Calculated properties

Q: What does HSEsol give for orthorhombic perovskite BaPbO<sub>3</sub>?
A: The theoretical minimum direct band gap is 0.61 eV, the theoretical E<sub>gap</sub> with SO coupling is 0.59 eV, the density is 8.63 g cm⁻³ and the energy relative to the most stable decomposition products is -27 meV/atom.
Experiment gives BaPbO3 (perovskite, Pm-3m) a density of 8.3 g/cm³.

Task: estimate the HSE06 result for In<sub>2</sub>AlN<sub>3</sub> (Cmc2<sub>1</sub>, orthorhombic).
Answer: theoretical minimum direct band gap 2.10 eV and theoretical E<sub>gap</sub> with SO coupling 2.10 eV

Q: What does HSE06 give for ilmenite FeTiO3 (R-3)?
A: The theoretical minimum direct band gap is 2.03 eV.

Task: estimate the HSE06 result for FeZrSbO<sub>6</sub> (P312, trigonal).
Answer: theoretical minimum direct band gap 3.69 eV

Q: What does HSE06 give for K<sub>2</sub>BeO<sub>2</sub> (P2<sub>1</sub>/c, monoclinic)?
A: The theoretical minimum direct band gap is 4.79 eV.

Task: estimate the HSE06 result for Ba<sub>2</sub>MnO<sub>3</sub> (C2/c, monoclinic).
Answer: theoretical minimum direct band gap 3.28 eV

Q: What does HSE06 give for In2AlAs3 (I-4m2)?
A: The theoretical minimum direct band gap is 1.13 eV.

Q: What does HSE06 give for CsTaS<sub>3</sub> (P6<sub>3</sub>mc, hexagonal)?
A: The theoretical minimum direct band gap is 1.06 eV.

Q: What does HSE06 give for BeHgGe<sub>2</sub>As<sub>4</sub> (I-4, tetragonal)?
A: The theoretical minimum direct band gap is 0.82 eV and the theoretical E<sub>gap</sub> with SO coupling is 0.68 eV.

Task: estimate the HSE06 result for α-Sr<sub>2</sub>V<sub>2</sub>O<sub>7</sub>.
Answer: theoretical minimum direct band gap 5.12 eV, density 3.96 g cm⁻³ and energy relative to the most stable decomposition products -39 meV/atom
As measured, Sr2V2O7 (P-1) has a band gap of 2.97 eV (powder, UV-visible absorption edge).

Q: What does HSE06 give for Li<sub>2</sub>Cr<sub>2</sub>O<sub>7</sub> (C2/c, monoclinic)?
A: The theoretical minimum direct band gap is 3.90 eV.

Task: estimate the r2SCANh result for BiGaO<sub>3</sub> (R3c, rhombohedral).
Answer: theoretical minimum direct band gap 4.50 eV, theoretical E<sub>gap</sub> with SO coupling 3.91 eV, density 9.01 g cm⁻³ and energy relative to the most stable decomposition products 58 meV/atom

Q: What does HSE06 give for Cu<sub>2</sub>InGaTe<sub>4</sub> (I-4, tetragonal)?
A: The theoretical minimum direct band gap is 1.21 eV, the density is 5.86 g cm⁻³ and the energy relative to the most stable decomposition products is 4 meV/atom.
Experimentally, Cu2InGaTe4 (alloy, I-42d) has a band gap of 1.27 eV (film, optical absorption).

Task: estimate the HSE06 result for YBi3S6 (P21/m).
Answer: theoretical minimum direct band gap 2.00 eV

Task: estimate the r2SCAN result for KErTe<sub>2</sub> (R-3m, rhombohedral) (remark: 4f levels left out).
Answer: theoretical minimum direct band gap 2.69 eV

Task: estimate the HSE06 result for FeAs<sub>2</sub>S<sub>4</sub> (Pnma, orthorhombic).
Answer: theoretical minimum direct band gap 1.48 eV and theoretical E<sub>gap</sub> with SO coupling 1.48 eV

Task: estimate the HSE06 result for In<sub>2</sub>AsP (P-4m2, tetragonal).
Answer: theoretical minimum direct band gap 0.83 eV, theoretical E<sub>gap</sub> with SO coupling 0.74 eV, density 5.15 g cm⁻³ and energy relative to the most stable decomposition products 7 meV/atom

Task: estimate the HSE06 result for BaTa2V2O11 (R-3m).
Answer: theoretical minimum direct band gap 4.11 eV and theoretical E<sub>gap</sub> with SO coupling 4.01 eV
When it is measured, the band gap is 2.36 eV (powder, UV-vis diffuse reflectance).

Q: What does HSE06 give for AuSeO<sub>3</sub> (P-1, triclinic)?
A: The theoretical minimum direct band gap is 2.43 eV.

Q: What does HSE06 give for Al4CO4 (Cmc21)?
A: The theoretical minimum direct band gap is 5.31 eV.

Task: estimate the HSE06 result for LuZnGaO<sub>4</sub> (P2/m, monoclinic).
Answer: theoretical minimum direct band gap 4.11 eV

Task: estimate the HSE06 result for SO<sub>2</sub> (Aea2, orthorhombic).
Answer: theoretical minimum direct band gap 4.87 eV

Q: What does HSE06 give for Mg<sub>3</sub>ZnTe<sub>4</sub> (P-43m, cubic)?
A: The theoretical minimum direct band gap is 2.82 eV.

Task: estimate the HSE06 result for Y2O2(O2) (C2/m).
Answer: theoretical minimum direct band gap 5.87 eV, theoretical E<sub>gap</sub> with SO coupling 5.66 eV, density 5.22 g cm⁻³ and energy relative to the most stable decomposition products 27 meV/atom